Within PET-OMat-S (machine-learned potential), Mn2Ti (P6_3/mmc, #194) ((0001)-plane biaxial strain: -0.75%) is found to have an E_strain of 1.312 meV atom⁻¹ and a ⟨σ_∥⟩ (tension positive) of -2.270 GPa.
Within HSE06+D3(BJ), In3AlPAs3 (Pm, #6) (at 6 GPa) is found to have a theoretical VBM–CBM gap of 1.53 eV.
zinc-blende GaN (F-43m) (-1.2% biaxial strain in the (001) plane) was studied in PBEsol, where its lowest zone-centre optic mode frequency (negative when imaginary) equals 539.4 1/cm and its orientationally averaged electronic relative permittivity ε_r,∞ equals 5.873. As measured, unstrained GaN (zinc blende, F-43m) has an electronic permittivity of 5.35 (single crystal, 300 K).
Hf2CoNi3Si4 (C222) was studied in PW91 (remark: doubtful: the smearing may have much effect on the result), where its density of electronic states g(E) within roughly 0.2 eV on either side of the Fermi level equals 0.563 states/eV per atom, its DOS spin polarization near E_F equals 3.13 % and its max. atomic spin moment m_s equals 0.439 μ_B.
TiZrO4 (Cmmm, #65) (ε_[100] = +2%, uniaxial) was studied in PBEsol, where its E_strain equals 5.005 meV atom⁻¹ and its longitudinal stress in uniaxial tension (+) or compression (−) equals 6.912 GPa.
Within GW (G₀W₀@PBE), Na2S (P63/mmc) (at 4 GPa) is found to have a theoretical smallest valence-to-conduction band gap at the same k-point of 3.606 eV.
WC-type NbN (biaxially strained by +2.25% in the (0001) plane, cell otherwise fixed) was studied in SevenNet-0 (machine-learned potential), where its E_strain equals 22.80 meV atom⁻¹ and its ⟨σ_∥⟩ (tension positive) equals 14.03 GPa.
Within PBEsol, Heusler Rh2MnGe (Fm-3m, #225) is found to have a length of lattice vector a of 5.994 Å, a density ρ of 10.29 g/cm³ and an average nearest-neighbour interatomic distance of 2.595 Å. As measured, it has a = 6.03 Å (L2_1 Heusler).
SiO2 (P6_222, #180) (ε_[0001] = +1%, uniaxial) was studied in PET-OMat-S (machine-learned potential), where its atomic volume equals 14.0 Å^3/atom. Experiment gives unstrained SiO2 (P6222) a volume of 13.23 Å³/atom (diffraction).
Within PBEsol, Ga2CuInO4 (P-6m2, #187) (+2.25% [0001]/[11-20] shear strain) is found to have an E_strain of 0.685 meV atom⁻¹ and a shear stress of 0.836 GPa.
BeLiAs (P4/nmm, #129) (ε_[100] = +2%, uniaxial) was studied in WC, where its atomic volume equals 14.5 Å^3/atom. Experimentally, unstrained BeLiAs (P4/nmm) has a volume of 14.57 Å³/atom (diffraction).
Within LDA, In2S2Te (I4_1md, #109) is found to have an average electron effective mass of 0.21 mₑ.
ZnMgO2 (R-3m, #166) was studied in PBE, where its lowest zone-centre optic mode frequency (negative when imaginary) equals 151.3 1/cm, its orientationally averaged electronic relative permittivity ε_r,∞ equals 4.066, its mean long-wavelength refractive index equals 2.017 and its birefringence (n_e − n_o) equals -0.015.
Within rSCAN, SnCu2Ag (P-6m2, #187) (remark: doubtful: it includes the strain energy of another functional's geometry) is found to have a formation enthalpy of 0.22 eV/atom.
Within mBJ, GeSn5N8 (Pm) is found to have an average electron effective mass of 0.20 mₑ.
Cd4SSe2Te (P3m1, #156) ((0001)-plane biaxial strain: -2%) was studied in PBEsol, where its E_strain equals 6.274 meV atom⁻¹ and its ⟨σ_∥⟩ (tension positive) equals -1.632 GPa.
Within PBEsol, VTiO4 (Cmmm, #65) (using the TiNbO4 cell parameters) is found to have a density of electronic states g(E) within roughly 0.2 eV on either side of the Fermi level of 0.506 states/eV per atom, a DOS spin polarization near E_F of 99.74 % and a max. atomic spin moment m_s of 0.789 μ_B.
Within PET-OMat-S (machine-learned potential), GaAlSc2O6 (R3, #146) is found to have a lowest zone-centre optic mode frequency (negative when imaginary) of 185.8 1/cm.
Nb4CN3 (P-3m1, #164) ((11-20)-plane biaxial strain: -2.4%) was studied in PBEsol, where its density of electronic states g(E) within roughly 0.2 eV on either side of the Fermi level equals 0.292 states/eV per atom, its E_strain equals 27.96 meV atom⁻¹ and its ⟨σ_∥⟩ (tension positive) equals -17.67 GPa.
Within PBE, SnSb7 (R3m, #160) is found to have a density of electronic states g(E) within roughly 0.2 eV on either side of the Fermi level of 0.332 states/eV per atom.
Ag3V4CaO12 (Im-3, #204) was studied in PBE+U, where its formation enthalpy equals -1.94 eV/atom.
Within PBE, GaInN2 (P6_3mc, #186) (at 6 GPa) is found to have an atomic volume of 12.6 Å^3/atom.
ZrC (Fm-3m, #225) (using the NbC cell parameters) was studied in PET-OMat-S (machine-learned potential), where its G_H equals 226.4 GPa, its Hill-averaged Young's modulus equals 563.5 GPa, its single-crystal elastic constant C11 equals 781.8 GPa, its single-crystal elastic constant C12 equals 159.8 GPa, its single-crystal elastic constant C44 equals 182.7 GPa and its Poisson's ratio (Voigt–Reuss–Hill average) equals 0.244. In experiments on unstrained ZrC (cubic, Fm-3m), the shear modulus is 170 GPa (polycrystal, 293 K), the Young's modulus is 390 GPa (300 to 700 K) and the Poisson's ratio is 0.19.
Sr3Co4Si4 (I-43m) was studied in PBE, where its net magnetization equals 0.00 Bohr magnetons per atom.
Within PET-OMat-S (machine-learned potential), ZrVN2 (Imm2) is found to have an atomic volume of 10.6 Å^3/atom.
Within PET-OMat-S (machine-learned potential), HfO2 (Pca21) (+1.6% uniaxial strain along [100]) is found to have a lowest zone-centre optic mode frequency (negative when imaginary) of 114.3 1/cm.
Within PBEsol, rock-salt LaSe (Fm-3m, #225) (at 1.5 GPa) is found to have a density of electronic states g(E) within roughly 0.2 eV on either side of the Fermi level of 0.570 states/eV per atom and a mean Fermi speed of 7.156 10⁵ m/s.
Sn2Ni3Mn3 (Amm2, #38) was studied in PBEsol, where its net magnetization equals 0.88 Bohr magnetons per atom. Experimentally, Ni1.5Mn1.5Sn (alloy, Fm-3m) has a saturation moment per atom of 1 μB (3 K, SQUID M(H) extrapolated from 7 T to zero field).
Within WC, ZnMg3O4 (R-3m, #166) (remark: doubtful: it includes the strain energy of another functional's geometry) is found to have an energy relative to the C2/m phase of 3.72 meV atom⁻¹.
Within PBE, Sn3Si (P3m1, #156) (remark: doubtful: it includes the strain energy of another functional's geometry) is found to have a formation enthalpy of 0.14 eV/atom.
Within PET-OMAD-S (machine-learned potential), Sc3V3N8 (P-6) is found to have an atomic volume of 14.2 Å^3/atom.
Within MACE-MPA-0 (machine-learned potential), L12 Ag3Au (Pm-3m) is found to have an atomic volume of 18.0 Å^3/atom.